Boltzmann equation in r2SCAN+rVV10 run on trigonal Bi4MgTe7 (P-3m1) finished: proportion of κL due to wave-like phonon tunnelling at 300 K (Boltzmann equation, r2SCAN) = 8.75 %, κph anisotropy ratio (max/min, 300 K, r2SCAN-BTE) = 3.66, κ_lat along the lowest-conductivity axis (T = 300 K, BTE, r²SCAN) = 0.49 W/(m K), mean relative phonon linewidth at 300 K (BTE, r2SCAN) = 2.95 %, κl,avg (300 K, phonon BTE, r2SCAN) = 1.37 W/(m K)
r2SCAN run on D019 MoRh3 (P63/mmc) finished: mean atomic volume = 14.0 A^3/atom [experiment: volume = 14.02 Å³/atom (diffraction)]
r2SCAN run on Li6ZnGe2 (C2/m), (001) surface finished: specific surface energy = 0.43 J/m²
r2SCAN+rVV10 run on tetragonal Li2CaSiO4 (I-42m) finished: mean atomic volume = 10.1 A^3/atom [experiment: volume = 10.33 Å³/atom (diffraction)]
r2SCANh run on orthorhombic MgSn2O5 (Cmcm) finished: mean atomic volume = 12.8 A^3/atom
r2SCAN+rVV10 run on monoclinic CdAl4Sb4S (Cm) finished: ρ = 4.36 g/cm^3, energy above the convex hull of competing phases = 18 meV per atom, cohesive energy of the solid = 3.42 eV atom⁻¹
r2SCANh run on monoclinic Ba2SrUO6 (P21/c) finished: calculated smallest direct band-gap energy Eg,dir = 3.60 eV, ρ = 6.68 g/cm^3, energy above the convex hull of competing phases = -32 meV per atom
derived from perturbation theory for the dielectric response (r2SCAN) run on tetragonal ScInS3 (I41/amd) finished: maximum refractive index n over all polarization directions = 2.52, average In BEC = 3.36 e
r2SCAN+rVV10 run on trigonal CaMg2As2 (P-3m1) finished: ρ = 3.43 g/cm^3, energy above the convex hull of competing phases = -112 meV per atom, cohesive energy of the solid = 3.53 eV atom⁻¹ [experiment: density = 3.4 g/cm³ (Al2CaSi2 type, X-ray density)]
r2SCAN+rVV10 run on tetragonal ZnSnSb2 (I-42d), (211) surface finished: specific surface energy = 0.67 J/m²
r2SCAN+rVV10 run on monoclinic Cu2TeSe2 (C2/m) finished: photon-energy span of the hyperbolic band = 0.64 eV, C*ab = 2, lightness in CIE L*a*b* colour space = 78.8, a* value = -1, b* value = 1, smallest principal plasma frequency ħω_p = 2.61 eV
r2SCAN run on Na2Sn (Cmcm) finished: mean atomic volume = 26.6 A^3/atom
r2SCAN run on orthorhombic YGe2 (Cmmm) finished: ωp,mid/ωp,max (principal values) = 0.91, α_sol (flat surface) = 39 %, daylight transmittance at a film thickness of 10 nm = 23 %, plasmonic quality factor −ε1/ε2 at 633 nm = 0.30, reflectivity at 633 nm = 61 %, difference in %R between polarizations (λ = 633 nm) = 9 points
r2SCAN run on orthorhombic YRh3Si2 (Imma) finished: magnetic moment = 0.00 μB per atom
r2SCAN run on tetragonal Ta2Co (I4/mcm), (001) surface, nonmagnetic calculation finished: electron work function = 4.17 eV
r2SCAN run on hexagonal ordered Sc1.5Al0.5N (P63/mmc) finished: phonon mean free path at 50% cumulative lattice thermal conductivity at 300 K (BTE, r2SCAN) = 23.1 nm, four-phonon scattering fraction for heat-carrying modes at 300 K from the Boltzmann transport equation with r2SCAN = 7.4 %